ScInAl$_2$N$_4$ (#12), at 2 GPa by HSE06 => calculated lowest direct band-gap energy E$_{dir}$ 3.292 eV
GeSiC$_2$ (#160), +0.5% uniaxial strain along [0001] by HSE06 => calculated lowest direct band-gap energy E$_{dir}$ 2.934 eV
Mg$_2$HfZrN$_4$ (#10) by HSE06 => calculated lowest direct band-gap energy E$_{dir}$ 2.116 eV
Pb6S3SeTe2 (C2/m), +3.6% shear strain between [010] and [100] by DD-RSH-CAM => calculated lowest direct band-gap energy E$_{dir}$ 0.663 eV
B$_2$PAs (#115), +1.5% shear strain between [100] and [001] by Hartree-Fock => calculated lowest direct band-gap energy E$_{dir}$ 7.763 eV
BaGe$_2$Te$_3$ (#164) by HSE06 => calculated lowest direct band-gap energy E$_{dir}$ 1.597 eV
CuAlSn$_2$O$_6$ (#146) by HSE06 (remark: doubtful) => calculated lowest direct band-gap energy E$_{dir}$ 1.116 eV
Ba$_2$CaSeO$_6$ (#225) by HSE06 => calculated lowest direct band-gap energy E$_{dir}$ 4.481 eV
K2HfCl2I4 (C2/m), +1.2% uniaxial strain along [001] by LDA => calculated lowest direct band-gap energy E$_{dir}$ 2.093 eV
ScGaSe2O6F2 (Pm), on the lattice of LuScSe2O6F2 by PBEsol => calculated lowest direct band-gap energy E$_{dir}$ 3.024 eV
Al4NP2As (Amm2) by PBE0 => calculated lowest direct band-gap energy E$_{dir}$ 0.649 eV
half-Heusler HfRhBi by r2SCAN+rVV10 => calculated lowest direct band-gap energy E$_{dir}$ 0.601 eV
Sn$_2$HfGeN$_4$ (#8) by HSE06 => calculated lowest direct band-gap energy E$_{dir}$ 2.258 eV
Al8NP7 (P-4m2) by HSE06 => calculated lowest direct band-gap energy E$_{dir}$ 1.711 eV
LaNaOTe (#129), on the lattice of LaNaOSe by DD-RSH-CAM+SOC => calculated lowest direct band-gap energy E$_{dir}$ 3.350 eV
CuPt-ordered InAlP$_2$, at 6 GPa by GW (G0W0@PBEsol) => calculated lowest direct band-gap energy E$_{dir}$ 2.712 eV; vs experiment: Al0.5In0.5P (alloy, F-43m): smallest direct gap = 2.69 eV (film, 5 K)
RbAgPbF$_6$ (#149) by DD-r2SCANH+SOC => calculated lowest direct band-gap energy E$_{dir}$ 6.190 eV
BiSO (#139) by HSE06 => calculated lowest direct band-gap energy E$_{dir}$ 1.821 eV
rutile tin dioxide, at 4.5 GPa by r2SCAN => calculated lowest direct band-gap energy E$_{dir}$ 2.001 eV; vs experiment: SnO2 (rutile, P42/mnm) at ambient pressure: band gap = 3.54 eV (298 K, direct)
ScAl$_4$N$_5$ (#119) by DD-PBE0 => calculated lowest direct band-gap energy E$_{dir}$ 4.265 eV; vs experiment: Sc0.20Al0.80N (wurtzite, P63mc): band gap = 5.4 eV (film, optical absorption)
BaAg2GeSSe3 (P1), -1% uniaxial strain along [100] by vdW-DF-C09 => calculated lowest direct band-gap energy E$_{dir}$ 0.776 eV
Ca6SSe3Te2 (C2/m) by r2SCAN+rVV10 => calculated lowest direct band-gap energy E$_{dir}$ 2.197 eV
Sr$_2$AgO$_2$Br (#166) by HSE06 => calculated lowest direct band-gap energy E$_{dir}$ 4.373 eV
KAg2YCl6 (R-3) by r2SCAN0 => calculated lowest direct band-gap energy E$_{dir}$ 5.892 eV
AlBN$_2$ (#156), at 10 GPa by HSE06 => calculated lowest direct band-gap energy E$_{dir}$ 6.946 eV
InAl$_6$P$_7$ (#44), on the lattice of InGa6P7 by PBEsol => calculated lowest direct band-gap energy E$_{dir}$ 1.207 eV
Mg$_4$STe$_3$ (#160) by HSE06 => calculated lowest direct band-gap energy E$_{dir}$ 2.660 eV
Mg$_4$ZnTe$_5$ (#160) by HSE06 => calculated lowest direct band-gap energy E$_{dir}$ 2.510 eV
3C-aluminum nitride, +1% biaxial strain in the (001) plane by optB88-vdW => calculated lowest direct band-gap energy E$_{dir}$ 4.115 eV; vs experiment: AlN (F-43m): smallest direct gap = 5.93 eV (film, spectroscopic ellipsometry)
Bi4S4I3Cl (Cm) by SCAN0 => calculated lowest direct band-gap energy E$_{dir}$ 3.094 eV
InAl$_4$Sb$_4$As (#8) by HSE06 => calculated lowest direct band-gap energy E$_{dir}$ 1.547 eV
Cu$_4$Zn$_2$SiGeS$_8$ (#6), on the lattice of Cu4Cd2SiGeS8 by PBEsol => calculated lowest direct band-gap energy E$_{dir}$ 0.524 eV